Measurements on PbSnO3 (Fd-3m) find a volume of 15.39 Å³/atom (diffraction). PbSnO3 in I4/mcm, #140 was studied in PET-MAD-S 1.6 (machine-learned potential), where its mean atomic volume equals 14 Å^3/atom.
Pb4CdS2Te3 in Cm, #8 (external pressure of 2 GPa) was studied in PET-MAD-S 1.6 (machine-learned potential), where its mean atomic volume equals 29 Å^3/atom.
Within MACE-MPA-0 (machine-learned potential), TaWCSi in R3m, #160 is found to have a mean atomic volume of 13 Å^3/atom.
Within DFT-r2SCAN, Ge3Sn8C in P3m1, #156 (+3% (0001) biaxial strain) is found to have a mean atomic volume of 30 Å^3/atom.
Within DFT-r2SCAN, Pd2Ni2Al in I4/mmm, #139 is found to have a mean atomic volume of 13 Å^3/atom.
Within DFT-r2SCAN, NbCu2CoAl2 in Pmma is found to have a mean atomic volume of 13 Å^3/atom.
Within PET-OMat-S (machine-learned potential), Sc2MnAuC in P4/mmm, #123 (remark: not the ground state) is found to have a mean atomic volume of 16 Å^3/atom.
Hf3ZrSb2As2 in P-3m1, #164 (P-3m1 ordered phase, 5% dissimilar pairs) was studied in DFT-PBEsol, where its mean atomic volume equals 21 Å^3/atom.
In experiments on unstrained C5H6N2O5 (P-1), the volume is 9.51 Å³/atom (298 K, diffraction). C5H6N2O5 in P-1, #2 (+1.2% (001) biaxial strain) was studied in rVV10, where its mean atomic volume equals 9 Å^3/atom.
Heusler Co2MnGa in Fm-3m was studied in DFT-r2SCAN, where its mean atomic volume equals 11 Å^3/atom.
ordered Zr0.5Ti0.5N in C2/m, #12 was studied in DFT-PBEsol, where its mean atomic volume equals 11 Å^3/atom.
GaAlPAs in P3m1, #156 (-1.5% (0001) biaxial strain) was studied in MS2, where its mean atomic volume equals 21 Å^3/atom.
YGaO3 in P4mm was studied in r²SCAN+D3(BJ), where its mean atomic volume equals 12 Å^3/atom.
Experiment gives C9H11NO3 (P1) a volume of 9.32 Å³/atom (173 K, diffraction). C9H11NO3 in P1, #1 was studied in PET-MAD-S 1.6+D3(BJ) (machine-learned potential), where its mean atomic volume equals 9 Å^3/atom.
Mo2CrPdN in P4/mmm, #123 was studied in DFT-PBEsol, where its mean atomic volume equals 13 Å^3/atom.
Within rev-vdW-DF2, ordered Ga0.5Al0.5Sb in P63mc, #186 is found to have a mean atomic volume of 28 Å^3/atom.